Simulation summary

| compound | symmetry | system | functional | remark | result | experimental value |
|---|---|---|---|---|---|---|
| PtNiGeSi | P4mm | - | optB88-vdW | - | N(E) within ~0.2 eV of E_F 0.270 states/eV per atom; ⟨v_F⟩ 6.077 10⁵ m/s | - |
| BaMn2P2 | #139 | - | r2SCAN | - | N(E) within ~0.2 eV of E_F 0.511 states/eV per atom; spin polarization near the Fermi level -18.87 %; max. atomic spin moment m_s 1.757 μB | BaMn2P2 (ThCr2Si2-type tetragonal, I4/mmm): ordered moment 4.2 μB (powder, for Mn, neutron diffraction) |
| NiZnSe2 | R-3m | (11-20) surface, 5.4 Å film | LDA | - | N(E) within ~0.2 eV of E_F 0.736 states/eV per atom | - |
| Cu | Fm-3m | (110) surface, 5.0 Å film | LDA | doubtful | N(E) within ~0.2 eV of E_F 0.352 states/eV per atom | - |